formula  symmetry  case  measured  functional  remark  result
Cu2CdSiSe4  Pmn21  -  -  DD-RSH-CAM  -  theoretical widest gap in the density of states around EF 2.060 eV; theoretical ε(lowest unoccupied) − ε(highest occupied) 2.060 eV
In8Te3Se3S2  Pm  neutral In-on-Te antisite (site 2 of 3), 32-atom cell, from the pure elements  -  LDA  doubtful: it includes the strain energy of another functional's geometry  E_form 2.1 eV
SrTiO₃  R3̄c, #167  -  SrTiO3 (Pm-3m): band gap = 3.2 eV (powder, photoelectrochemical photocurrent spectrum)  r2SCAN-L  -  theoretical widest gap in the density of states around EF 2.049 eV; theoretical ε(lowest unoccupied) − ε(highest occupied) 2.049 eV
FeOsAl₄  Pmc2₁, #26  -  -  PET-OMat-S (machine-learned potential)  -  average volume per atom 14 Å3/atom
Ba₄InO  I4₁/a, #88  (001)-oriented surface, film 13.5 angstroms in thickness  -  HSE  -  theoretical Eg 0.0 eV
ordered Cs₀.₅Rb₀.₅NaCdO₂  C2, #5  -  -  HSE  doubtful: it includes the strain energy of another functional's geometry  ΔE_mix vs. C2/c RbNaCdO₂ and C2/c CsNaCdO₂ 3.103 meV atom⁻¹
Pb₄Sn₃S₂Te₅  P1, #1  Al atom occupying a Sn lattice site (Al_Sn) (next to 3 S and 3 Te), 1 out of 6  -  mBEEF  -  theoretical widest gap in the density of states around EF 0.305 eV; theoretical ε(lowest unoccupied) − ε(highest occupied) 0.000 eV
CuSnAsS₄  Imma, #74  neutral Cu antisite on the Sn site (Cu_Sn), 28-atom supercell  -  LDA  -  theoretical ε(lowest unoccupied) − ε(highest occupied) 0.000 eV
CoCuSn4  -  (11-20) film, about 9 Å thick ({110} on the underlying cubic axes), with Ag for the outermost Sn  -  GGA-PBEsol  -  theoretical Eg 0.0 eV
gamma-VH₂  -  Sn atom occupying a vanadium lattice site (Sn_V), 1 out of 16  -  AM05  doubtful: the result may owe much to the strain of another method's geometry  electronic DOS in a window of about ±0.4 eV centered on the Fermi energy 0.586 states/eV per atom; spin polarisation of the electronic states near the Fermi level 9.39 %; net spin magnetic moment per cell 5.311 μB; largest atomic spin magnetic moment 0.515 μB
Ga₂Ge₂O₇  C2/m, #12  (010)-oriented surface, film 4.3 angstroms in thickness  -  SevenNet-0 (machine-learned potential)  -  surface formation energy 1.1 J/m^2
BaNi₃  P6₃/mmc, #194  Sr atom occupying a Ba lattice site (Sr_Ba), 1 out of 8  -  r²SCAN  -  electronic DOS in a window of about ±0.4 eV centered on the Fermi energy 1.042 states/eV per atom
ScSbTe  I4/mmm, #139  (100)-oriented surface, film 6.2 angstroms in thickness  -  r²SCAN  -  ⟨dNN⟩ 2.918 Å; slab thickness between the outermost nuclei 4.786 Å; minimum atomic pair distance r_min 2.836 Å
HfIrRhSn  I4̄m2, #119  Ta atom occupying a Hf lattice site (Ta_Hf), 1 out of 8  -  r2SCAN+D3(BJ)+SOC  doubtful: it includes the strain energy of another functional's geometry  substitution energy 1.5 eV
Nb₂W₂Mo  Fmm2, #42  (110)-oriented surface, film 9.1 angstroms in thickness  -  AM05  -  electron work function 3.6 eV
Sc₂TiZn₃  P4/mmm, #123  (101)-oriented surface, film 12.3 angstroms in thickness  -  GGA-PBEsol  -  surface formation energy 1.8 J/m^2
KNa₂AsI₆  R3, #146  -  -  LC-ωPBE  -  theoretical widest gap in the density of states around EF 7.957 eV; theoretical ε(lowest unoccupied) − ε(highest occupied) 7.957 eV
Y₄PtZn₂Al  R3̄m, #166  (112̄0)-oriented surface, film 5.0 angstroms in thickness  -  r²SCAN  -  ⟨dNN⟩ 2.891 Å; slab thickness between the outermost nuclei 3.207 Å; minimum atomic pair distance r_min 2.786 Å
Pd₇Au₅  C2/m, #12  -  -  GGA-PBEsol  -  electronic DOS in a window of about ±0.4 eV centered on the Fermi energy 1.228 states/eV per atom; GH 44.51 GPa; E_VRH 123.9 GPa; isotropic Poisson ratio (VRH) 0.392; longitudinal acoustic velocity (polycrystalline average) 4.034 km/s; transverse sound velocity vt of the polycrystalline aggregate 1.702 km/s
Zr2SnS6  P-3m1  Se substituting for S (site 3 of 3), 1 in 24  -  DD-RSH-CAM  -  theoretical widest gap in the density of states around EF 1.877 eV; theoretical ε(lowest unoccupied) − ε(highest occupied) 1.877 eV
LiBa₂AgP₂  P6̄m2, #187  -  -  GGA-PBEsol  -  lowest optical phonon frequency at Γ (imaginary shown as negative) 67.31 cm^-1
Hf₂CBi  P6₃/mmc, #194  (112̄0)-oriented surface, film 3.4 angstroms in thickness  -  GGA-PBEsol  -  electronic DOS in a window of about ±0.2 eV centered on the Fermi energy 0.394 states/eV per atom
Co4Ga3Ge  P4/mmm  Ir substituting for Co (8-fold site), 1 in 16  -  r²SCAN  -  electronic DOS in a window of about ±0.4 eV centered on the Fermi energy 0.388 states/eV per atom; net spin magnetic moment per cell 8.733 μB; largest atomic spin magnetic moment 0.847 μB
ZnGePAs  Cc, #9  (010)-oriented surface, film 7.8 angstroms in thickness  -  WC  doubtful: it includes the strain energy of another functional's geometry  surface formation energy 0.8 J/m^2
ordered AgInSe₁.₅Te₀.₅  C2, #5  Zn atom occupying an In lattice site (Zn_In), 1 out of 8  -  GGA-PBEsol  -  substitution energy 0.4 eV
Sc3AlN4  Pmmn  (001) surface, 12.3 Å film  -  PET-OMAD-S (machine-learned potential)  -  surface formation energy 2.7 J/m^2
tetragonal PbTiO3  P4mm  Lu substituting for Ti, 1 in 8  -  WC  -  theoretical widest gap in the density of states around EF 1.906 eV; theoretical ε(lowest unoccupied) − ε(highest occupied) 0.000 eV
GeSiCSn  Pmc21  Sb substituting for Sn, 1 in 8  -  PET-OMat-S (machine-learned potential)  -  substitution energy 0.7 eV
Nb₃Mo₂CrN₆  C2/m, #12  -  -  PET-OMat-S (machine-learned potential)  not the ground state  average volume per atom 10 Å3/atom
Ti₆SnSb₂  P6̄2m, #189  -  -  PET-OMAD-S (machine-learned potential)  -  lowest optical phonon frequency at Γ (imaginary shown as negative) 86.40 cm^-1
TiIrSi  Pnma, #62  neutral missing Si atom (v_Si), 24-atom supercell  -  r²SCAN  -  mean outward NN displacement Δr around the defect -0.118 Å; largest atomic shift in the host crystal 0.327 Å
CoPt₂Al₄  C2/m, #12  -  -  r2SCAN+rVV10  -  electronic DOS in a window of about ±0.4 eV centered on the Fermi energy 0.203 states/eV per atom